Calculated properties

Task: estimate the r²SCAN result for Al<sub>3</sub>Na<sub>3</sub>Sb<sub>4</sub> (I-43d).
Answer: density ρ 4.16 g/cm^3, E<sub>hull</sub> (compound itself excluded from the hull) 151 meV atom⁻¹ and cohesive energy (E<sub>coh</sub>) 2.68 eV/atom

Q: What does GGA-PBE give for MgSrGe (P4/nmm)?
A: The magnetic moment per atom is 0.00 μB per atom.

Task: estimate the HSE result for ZnGdCsTe<sub>3</sub> (Cmcm).
Answer: atomic volume 37.8 A^3/atom
When it is measured, the volume is 35.98 Å³/atom (153 K, diffraction).

Q: What does r²SCAN give for MgLi<sub>2</sub>O<sub>2</sub> (P-3m1)?
A: The density ρ is 2.77 g/cm^3, the E<sub>hull</sub> (compound itself excluded from the hull) is 29 meV atom⁻¹ and the cohesive energy (E<sub>coh</sub>) is 4.46 eV/atom.

Task: estimate the HSE result for Gd2O2Se (P-3m1).
Answer: atomic volume 18.0 A^3/atom
In experiments on it, the volume is 17.81 Å³/atom (diffraction).

Task: estimate the r²SCAN result for alpha-Zr<sub>2</sub>N<sub>2</sub>S.
Answer: modulus of elasticity in shear 85 GPa and Young's modulus E 218 GPa

Q: What does r²SCAN+rVV10 give for α-potassium bifluoride (I4/mcm)?
A: The magnetic moment per atom is 0.00 μB per atom.

Q: What does r²SCAN give for RbCsB<sub>11</sub>C (P4mm)?
A: The formation energy is 0.01 eV/atom.

Task: estimate the GGA-PBE result for FeMn<sub>3</sub>Sb<sub>4</sub> (Cmce).
Answer: net magnetisation μ0M calculated with the PBE functional 0.85 T

Task: estimate the r²SCANh result for La<sub>3</sub>ONSe<sub>2</sub> (C2/m).
Answer: atomic volume 24.2 A^3/atom

Task: estimate the GGA-PBE result for SnRhS (P2<sub>1</sub>/c).
Answer: density ρ 7.34 g/cm^3, E<sub>hull</sub> (compound itself excluded from the hull) 7 meV atom⁻¹, cohesive energy (E<sub>coh</sub>) 4.47 eV/atom and DOS(E<sub>F</sub>) 0.02 per eV per atom

Task: estimate the r²SCAN result for Rb2NaCrF6 (Fm-3m).
Answer: largest atom-resolved magnetic moment 2.40 μ_B, volume magnetization μ<sub>0M</sub> 0.24 T and magnetic energy difference ΔE = E<sub>other</sub> − E<sub>FM</sub> (lowest-energy other order) 0.0 meV per magnetic atom

Task: estimate the HSE result for Ag<sub>2</sub>RbCl<sub>3</sub> (Cmc2<sub>1</sub>).
Answer: formation energy -1.10 eV/atom

Task: estimate the r²SCAN result for InZnON (P3m1).
Answer: formation energy -0.81 eV/atom

Task: estimate the r²SCAN result for InCuRhTi (F-43m).
Answer: formation energy -0.43 eV/atom

Q: What does r²SCAN give for double perovskite Ba2ScNbO6 (Fm-3m)?
A: The formation energy is -3.42 eV/atom.